Zn₂P₂S₆ [C2/m] by revTPSS => lattice parameter a 5.957 angstrom, b-axis lattice constant 10.318 angstrom, lattice constant c 8.455 angstrom, ∠(a, c) 104.14 °; vs measured: a = 5.98, b = 10.347, c = 6.806 Å (295 K, powder XRD, on the paper's own axes)
rock-salt RbI [Fm-3m] by HSE06 => lattice parameter a 7.453 angstrom; vs measured: a = 7.34 Å
Ru by r2SCAN+D4 => lattice parameter a 2.699 angstrom, lattice constant c 4.255 angstrom; vs measured: a = 2.699, c = 4.273 Å (hcp)
NaAsS₂ [P2₁/c] by r2SCAN+rVV10 => lattice parameter a 5.779 angstrom, b-axis lattice constant 11.307 angstrom, lattice constant c 5.565 angstrom, ∠(a, c) 92.24 °
GaP by PBE0 => lattice parameter a 5.462 angstrom; vs measured: a = 5.451 Å (powder X-ray diffraction)
B2 IrAl [Pm-3m] by LDA => lattice parameter a 2.969 angstrom; vs measured: a = 2.983 Å (CsCl type)
orthorhombic YFeO3 [Pnma] by r2SCAN0 => lattice parameter a 5.561 angstrom, b-axis lattice constant 7.579 angstrom, lattice constant c 5.260 angstrom; vs measured: a = 5.282, b = 5.595, c = 7.605 Å (orthorhombic perovskite, Pbnm setting, on the paper's own axes)
rutile SnO₂ by r2SCAN => lattice parameter a 4.760 angstrom, lattice constant c 3.201 angstrom; vs measured: a = 4.728, c = 3.18 Å (powder, X-ray diffraction)
PrNi₅ [P6/mmm] by MS2 => lattice parameter a 4.915 angstrom, lattice constant c 3.900 angstrom; vs measured: a = 4.948, c = 3.973 Å (CaCu5 type)
Ni31Si12 [P321] by optB88-vdW => lattice parameter a 6.676 angstrom, lattice constant c 12.314 angstrom; vs measured: a = 6.671, c = 12.288 Å (hexagonal, X-ray diffraction)
tetragonal LiLuF₄ by r2SCAN+D4 => lattice parameter a 5.098 angstrom, lattice constant c 10.497 angstrom; vs measured: a = 5.132, c = 10.59 Å (scheelite type)
β-NaFeO2-type LiInS₂ by HSEsol => lattice parameter a 6.868 angstrom, b-axis lattice constant 8.027 angstrom, lattice constant c 6.460 angstrom; vs measured: a = 6.887, b = 8.05, c = 6.474 Å (diffraction, on the paper's own axes)
BaH₂ [Pnma] by PBE0 => lattice parameter a 6.808 angstrom, b-axis lattice constant 4.148 angstrom, lattice constant c 7.836 angstrom; vs measured: a = 6.792, b = 4.168, c = 7.858 Å (diffraction, on the paper's own axes)
skutterudite CeRu₄P₁₂ by HSE06 => lattice parameter a 8.020 angstrom; vs measured: a = 8.038 Å (X-ray diffraction)
Na₂MnGe₂Se₆ [I4/mcm] by PBE => lattice parameter a 7.963 angstrom, lattice constant c 19.168 angstrom; vs measured: a = 7.772, c = 19.077 Å (153 K, diffraction)
Li₂EuGeS₄ [I-42m] by HSE06 => lattice parameter a 6.538 angstrom, lattice constant c 7.780 angstrom; vs measured: a = 6.545, c = 7.696 Å
stibiocolumbite (NbSbO₄) by r2SCAN0 => lattice parameter a 5.529 angstrom, b-axis lattice constant 4.903 angstrom, lattice constant c 11.851 angstrom; vs measured: a = 5.557, b = 4.932, c = 11.795 Å (diffraction, on the paper's own axes)
CdI2-type SnSe₂ by HSE06+D3 => lattice parameter a 3.784 angstrom, lattice constant c 5.962 angstrom; vs measured: a = 3.811, c = 6.137 Å (powder X-ray diffraction)
BaCuSF [P4/nmm] by rev-vdW-DF2 => lattice parameter a 4.092 angstrom, lattice constant c 8.999 angstrom; vs measured: a = 4.123, c = 9.033 Å
1T-HfTe₂ [P-3m1] by optB86b-vdW => lattice parameter a 3.926 angstrom, lattice constant c 6.695 angstrom; vs measured: a = 3.951, c = 6.658 Å
A15 V₃Ge [Pm-3n] by LAK => lattice parameter a 4.860 angstrom; vs measured: a = 4.775 Å (diffraction)
reedmergnerite (NaSi₃BO₈) by r2SCAN+rVV10 => lattice parameter a 6.797 angstrom, b-axis lattice constant 7.152 angstrom, lattice constant c 7.411 angstrom, α 115.71 °, ∠(a, c) 100.58 °, interaxial angle gamma 106.96 °; vs measured: a = 7.839, b = 12.373, c = 6.807 Å (triclinic feldspar, B ordered in T1o, single crystal, 300 K, C-1 setting, single-crystal X-ray diffraction, on the paper's own axes)
alpha-Mg₂SiO₄ by HSE06 => lattice parameter a 10.210 angstrom, b-axis lattice constant 5.982 angstrom, lattice constant c 4.751 angstrom; vs measured: a = 10.18, b = 5.976, c = 4.746 Å (77 K, diffraction, on the paper's own axes)
Fe₂Ge₃ [P-4c2] by revPBE+D3 => lattice parameter a 5.468 angstrom, lattice constant c 8.813 angstrom; vs measured: a = 5.599, c = 8.953 Å (single crystal, 298 K, single-crystal X-ray diffraction)
CdI2-type TiCl₂ by PBEsol => lattice parameter a 3.213 angstrom, lattice constant c 6.820 angstrom; vs measured: a = 3.561, c = 5.875 Å
perovskite GdScO₃ by B3LYP => lattice parameter a 5.783 angstrom, b-axis lattice constant 8.024 angstrom, lattice constant c 5.523 angstrom; vs measured: a = 5.745, b = 7.931, c = 5.481 Å (orthorhombic perovskite, Pnma setting, powder X-ray diffraction, on the paper's own axes)
orthorhombic PdSe₂ [Pbca] by r2SCAN-L => lattice parameter a 5.782 angstrom, b-axis lattice constant 5.932 angstrom, lattice constant c 8.168 angstrom; vs measured: a = 5.72, b = 5.8, c = 7.67 Å (diffraction, on the paper's own axes)
NaInO₂ [R-3m] by PBE0 => lattice parameter a 3.237 angstrom, lattice constant c 16.384 angstrom; vs measured: a = 3.235, c = 16.35 Å (CsCl2I type)
rock-salt LaTe by PBE+D3 => lattice parameter a 6.403 angstrom; vs measured: a = 6.43 Å (NaCl structure, X-ray powder diffraction)
Bi₁₂GeO₂₀ [I23] by revTPSS => lattice parameter a 10.148 angstrom; vs measured: a = 10.146 Å (cubic, 298 K)
alpha′-NaV₂O₅ by r2SCAN+D3 => lattice parameter a 3.587 angstrom, b-axis lattice constant 11.219 angstrom, lattice constant c 4.677 angstrom; vs measured: a = 11.316, b = 3.611, c = 4.797 Å (alpha' high-temperature orthorhombic, 300 K, X-ray diffraction, on the paper's own axes)
La3Se4 [I-43d] by PBE+D3 => lattice parameter a 8.978 angstrom; vs measured: a = 9.06 Å (diffraction)